| Crystal | Case | lab value | Functional | CBM depth below vacuum [eV] |
|---|---|---|---|---|
| gallium nitride(10-10) | film 13.8 angstroms in thickness | electron affinity = 4.06 eV ((10-10) face, scanning tunnelling spectroscopy in vacuum) | PBEsol | 4.12 |